DFT results

zircon-type ZrSiO₄ | rigid-ion Morse (force field) | atomic volume: 10.9 Å3/atom; vs experiment: volume 10.86 Å³/atom (diffraction)
ScBN2 [P-3m1] | r²SCAN+rVV10 | atomic volume: 9.9 Å3/atom
Nb3Ni3C [Fd-3m] | PBE | atomic volume: 13.2 Å3/atom
HgZn₇S₆Se₂ [Cm] | SevenNet-l3i5+D3(BJ) (machine-learned potential) | atomic volume: 21.1 Å3/atom
SiTi [I-4m2] | PW91 | atomic volume: 16.0 Å3/atom
TaSiC2 [P3m1] | PBEsol | atomic volume: 12.2 Å3/atom
SiGeO₄ [P1], P1 order with 62% unlike pairs | SevenNet-l3i5+D3(BJ) (machine-learned potential) | atomic volume: 15.5 Å3/atom
zirconium arsenide (ZrAs) [Fm-3m] | LDA | atomic volume: 19.3 Å3/atom; vs experiment: ZrAs (P63/mmc): volume 20.16 Å³/atom (diffraction)
IrCoAl2 [I4/mmm] | PET-OMat-S (machine-learned potential) | atomic volume: 12.8 Å3/atom
Li4AlGa3O8 [P-3m1] | MACE-MPA-0 (machine-learned potential) | atomic volume: 11.0 Å3/atom
gallium aluminum nitride (Ga₅AlN₆) [P3m1], -1% uniaxial strain along [11-20] | MACE-MPA-0 (machine-learned potential) | atomic volume: 11.5 Å3/atom
Ga₂TeS [P4/mmm], at 4 GPa | PBEsol | atomic volume: 20.1 Å3/atom
Pd₂Ni₂GeSi₃ [Pm], -3.6% biaxial strain in the (010) plane | MACE-MPA-0 (machine-learned potential) | atomic volume: 13.7 Å3/atom
Fe-Pt-Ni compound Fe₂PtNi [Pmmm] | LDA | atomic volume: 11.8 Å3/atom
InScNP [P3m1] | LDA | atomic volume: 18.7 Å3/atom
Hf-Zr-Pt compound Hf₅Zr₅Pt₆ [Amm2], +0.5% biaxial strain in the (001) plane | PBEsol | atomic volume: 19.1 Å3/atom
Fe-Cu-Sn compound Fe₆CuSn₄ [R-3m] | PET-OMat-S (machine-learned potential) | atomic volume: 15.8 Å3/atom
Mn-Fe-Co-Ni compound MnFeCo₃Ni₃ [R-3m], +0.75% biaxial strain in the (0001) plane | PBEsol | atomic volume: 10.8 Å3/atom
cadmium tin telluride (CdSnTe₃) [R3m] | PET-OMat-S (machine-learned potential) | atomic volume: 30.8 Å3/atom
Pt [Fm-3m] | LDA | atomic volume: 14.7 Å3/atom; vs experiment: volume 15.09 Å³/atom (diffraction)
Ni-Cu-Sn compound Ni₃Cu₃Sn₂ [Pm], +1.5% uniaxial strain along [001] | MACE-MPA-0 (machine-learned potential) | atomic volume: 13.6 Å3/atom
Sn₃Si₅C₄Ge₄ [P3m1] | LDA | atomic volume: 17.2 Å3/atom
δ′-Ti2N [I41/amd], -1.5% biaxial strain in the (001) plane | r2SCAN | atomic volume: 12.3 Å3/atom; vs experiment: unstrained Ti2N (I41/amd): volume 12.58 Å³/atom (diffraction)
tungsten germanide (W₅Ge₃) [P6₃/mcm], -1% biaxial strain in the (10-10) plane | PBEsol | atomic volume: 14.9 Å3/atom
Ca-Mg-Bi compound CaMg₂Bi₂ [P-3m1] | LDA | atomic volume: 28.7 Å3/atom; vs experiment: volume 29.76 Å³/atom (diffraction)
MgSbF₅ [P2₁/c], +1.6% biaxial strain in the (010) plane | LDA | atomic volume: 13.3 Å3/atom
scandium copper indium oxide (ScCu₂InO₄) [P-3m1] | MACE-MPA-0+D3(BJ) (machine-learned potential) | atomic volume: 13.4 Å3/atom
Hf3ZrN4 [Pm-3m] | PBEsol | atomic volume: 11.5 Å3/atom
ZrTi3Si4 [Cmc21], -3% biaxial strain in the (100) plane | PET-OMat-S (machine-learned potential) | atomic volume: 15.2 Å3/atom
gamma-GeTe [Pnma] | r²SCAN+rVV10 | atomic volume: 26.9 Å3/atom; vs experiment: GeTe (Fm-3m): volume 27.27 Å³/atom (diffraction)
BaAlSiH [P3m1], -1.6% biaxial strain in the (0001) plane | PET-MAD-S 1.6 (machine-learned potential) | atomic volume: 20.8 Å3/atom
magnesium beryllium phosphide (MgBe₂P₂) [P-3m1] | CHGNet 0.3.0 (machine-learned potential) | atomic volume: 14.4 Å3/atom